AuAg4CuSn4 (Pm), -2% biaxial strain in the (001) plane by GGA-PBEsol -> average volume per atom 20 Å³/atom
Cu2GeSSe2 (Cmc21), +1.12% shear strain between [100] and [010] by GGA-PBEsol -> strain energy 0.238 meV per atom, τ_shear 0.340 GPa
Mo₂Sn₂C (P6₃/mmc) by GGA-PBEsol -> theoretical band gap 0.0 eV
Fe₄CoNi₂ (Fmm2), (001)-plane biaxial strain: +3% by PET-OMat-S (machine-learned potential) -> strain energy 17.49 meV per atom, mean in-plane stress σ∥ (positive = tensile) 7.852 GPa
β-V₂O₅ (P2₁/m), +1% [010] uniaxial strain by MACE-MPA-0+D3(BJ) (machine-learned potential) -> strain energy 0.638 meV per atom, uniaxial stress (tension positive) 1.745 GPa
Fe₂B (I4/mcm), (001)-plane biaxial strain: +1.2% by GGA-PBEsol -> lattice strain perpendicular to the (001) planes -0.727 %
Li2CdSiS2Se2 (Cc), -1.5% biaxial strain in the (001) plane by GGA-PBEsol -> average volume per atom 21 Å³/atom
RuNi₂AgCu₄ (R3̄m) by GGA-PBEsol -> theoretical band gap 0.0 eV
Zn₃SeTe₂ (C222) by PBE0 -> theoretical Eg (direct) 1.844 eV
Pd2AuCuSn4 (P312) by rev-vdW-DF2 -> DOS near EF (about ±0.4 eV) 0.388 states/eV per atom
KLaSn2O6 (P4/mmm), +1.2% uniaxial strain along [100] by HSE06@PBE -> theoretical band gap 3.1 eV
BiSnPS₆ (R3), (0001)-plane biaxial strain: +1.5% by rev-vdW-DF2 -> average volume per atom 22 Å³/atom
C14H8Se2 (P21/c), +1% biaxial strain in the (100) plane by r2SCAN+D3(BJ) -> lattice parameter a 11.82 angstrom, lattice parameter b 6.055 angstrom, lattice parameter c 8.249 angstrom, calculated density 1.982 g cm⁻³, average nearest-neighbor distance ⟨dNN⟩ 1.226 angstrom, minimum first-shell coordination distance d_min of Se 1.880 angstrom; vs measured: C14H8Se2 (P21/c): a = 12.037, b = 6.025, c = 8.42 Å (on the paper's own axes)
ordered In₀.₅Al₀.₅P₀.₅As₀.₅ (P3m1), +3% [11̄00] uniaxial strain by GGA-PBEsol -> hole conductivity effective mass (directional harmonic mean) 0.163 mₑ, strain energy 6.000 meV per atom, uniaxial stress (tension positive) 2.776 GPa
S2As2O9 (P21/c) by rVV10 -> lowest q = 0 optical phonon frequency ν_opt (minus sign if imaginary) 27.60 1/cm
CoNiMn₂ (P6̄m2) by HSE -> vt (polycrystal) 3.590 km s⁻¹, Debye temperature ΘD from the average sound velocity 554.3 K
Ca₅Li₂ (C2/c) by N12 (remark: doubtful: it includes the strain energy of another functional's geometry) -> formation energy 0.1 eV atom⁻¹
BaAg₂SnTeS₂Se (P1) by MS1 -> formation energy -0.7 eV atom⁻¹
Mo₃VS₈ (P6₃/mmc) by GGA-PBEsol -> DOS near EF (about ±0.4 eV) 0.352 states/eV per atom
Rb2LaReN4 (I-4), at 1 GPa by HSE (remark: doubtful: two programs disagree under PBEsol) -> minimum first-shell coordination distance d_min of N 1.815 angstrom, maximum distance from N to its first-shell neighbors 1.815 angstrom
Ta₃Cr₅ (Cmmm), +1.5% [010] uniaxial strain by r²SCAN -> DOS near EF (about ±0.2 eV) 0.696 states/eV per atom, strain energy 1.615 meV per atom, uniaxial stress (tension positive) 2.521 GPa
LaPbO₂Br (I4mm) by r²SCAN -> hole conductivity effective mass (directional harmonic mean) 2.494 mₑ, Hill shear modulus 21.86 GPa, Young's modulus E in the Hill approximation 53.91 GPa, elastic stiffness constant C11 101.2 GPa, elastic stiffness constant C12 43.10 GPa
Ba₂MgF₆ (I4/mmm) by PET-OMat-S+D3(BJ) (machine-learned potential) -> average volume per atom 15 Å³/atom
WMo15 (Pm-3m) by HISS+SOC -> theoretical band gap 0.0 eV